Computed values

We ran r²SCAN+rVV10 on the (001) surface of MgCdS2 (P-4m2) and found that its surface energy σ is 0.80 J m⁻². When monoclinic rubidium nickel arsenide (RbNiAs) (C2/m, #12) is calculated with r2SCAN, the formation energy is -0.43 eV/atom. When the (110) surface of Dy4MgCo (F-43m) (no spin) is calculated with r2SCAN, the work function is 3.30 eV. When LiMgSbO4 (P4122) is calculated with diffusion Monte Carlo on cohesion (with LDA's fixed nodes), the atomisation energy per atom calculated with diffusion QMC is 4.61 eV/atom. We ran r2SCAN on tetragonal Ca1 Ni2 P1 Si1 (I4mm, #107) and found that its formation energy is -0.81 eV/atom. When a (001)-oriented surface of tetragonal MnPd5Zn2 intermetallic (I4/mmm, #139) is calculated with r2SCAN, the surface energy σ is 1.70 J m⁻². As measured, CsI (Pm-3m) has a formation enthalpy of -346.6 kJ/mol (B2, 298.15 K). When B2 CsI is calculated with r2SCAN, the formation energy is -1.78 eV/atom. When GeSb4Se4 (P-3m1) is calculated with r²SCAN+rVV10, the crystal density is 5.93 g/cc, the signed distance to the hull of all other phases (positive above) is 35 meV per atom, the atomisation energy per atom is 3.06 eV/atom and the electronic DOS g(E_F) is 0.01 per eV per atom. When monoclinic In2 Se1 Te2 (Cc, #9) is calculated with r²SCAN+rVV10, the B_0 is 24 GPa. We ran r2SCAN on Gd2Ru2O7 (Fd-3m) and found that its B_0 is 206 GPa. We ran r²SCAN+U on monoclinic lead vanadium oxide (Pb2V3O9) (Cc, #9) and found that its net spin moment is 0.00 μB per atom. We ran r2SCAN on Ti4TaRe (C2/m) and found that its B_0 is 160 GPa. We ran r2SCAN on a (010)-oriented surface of orthorhombic YCu intermetallic (Cmcm, #63) and found that its work function is 3.02 eV. When kagome FeSn (P6/mmm) is calculated with r²SCAN with spin-orbit coupling in second variation, the μ_orb of the most magnetic atom (r2SCAN) is 0.061 Bohr magnetons. We ran r2SCAN on a (01-12)-oriented surface of rhombohedral Th2Mn2Co15 intermetallic (R-3m, #166) and found that its surface energy σ is 2.09 J m⁻². When cubic nickel silicide (Ni7Si) (Fm-3m, #225) is calculated with r2SCAN, the crystal density is 8.68 g/cc, the signed distance to the hull of all other phases (positive above) is 20 meV per atom, the atomisation energy per atom is 4.85 eV/atom and the electronic DOS g(E_F) is 0.85 per eV per atom. When ZrIrSi (Pnma) is calculated with r2SCAN, the B_0 is 215 GPa. We ran r2SCAN on cubic calcium niobium oxide (Ca6NbO8) (Fm-3m, #225) and found that its volume is 14.3 Å³ per atom. When P2-NaCoO2 (P63/mmc, #194) is calculated with r²SCANh, the calculated bandgap energy is 3.24 eV. We ran PBEsol+DMFT at 600 K, paramagnetic on orthorhombic manganese vanadium oxide (Mn3V2O8) (Cmce, #64) and found that its maximum DMFT instantaneous local moment √⟨m_z²⟩ is 4.81 Bohr magnetons, its largest long-lived local moment along one axis in paramagnetic DMFT is 4.79 Bohr magnetons and its calculated energy gap of the paramagnetic state from dynamical mean-field theory is 2.78 eV. When TbFeO3 (Pnma) is measured, the volume is 11.39 Å³/atom (diffraction). We ran r2SCAN on TbFeO3 (Pnma) and found that its volume is 11.3 Å³ per atom. When the (0001) surface of SnSiTe3 (P-31m) is calculated with r²SCAN+rVV10, the surface energy σ is 0.16 J m⁻². We ran r²SCAN+DMFT at 600 K with a fixed double counting, paramagnetic on orthorhombic hafnium titanium antimonide (HfTiSb) (Pnma, #62) and found that its paramagnetic DMFT band gap is 0.0 eV, its m*/m_band (DMFT) is 1.20, its γ_DMFT per f.u. is 7.0 mJ/(mol K²), its maximum DMFT instantaneous local moment √⟨m_z²⟩ is 1.64 Bohr magnetons and its largest long-lived local moment along one axis in paramagnetic DMFT is 0.30 Bohr magnetons. When Al2O3 (phase not stated) is measured, the formation enthalpy is -1676 kJ/mol (298.15 K) and the cohesive energy is 3076 kJ/mol (298 K, enthalpy of atomisation at 298.15 K). We ran the RPA on formation and cohesion (on r²SCAN's orbitals) on Al2O3 (Cmc21) and found that its RPA formation energy is -3.30 eV/atom and its atomisation energy per atom within the random phase approximation (RPA) is 6.06 eV/atom.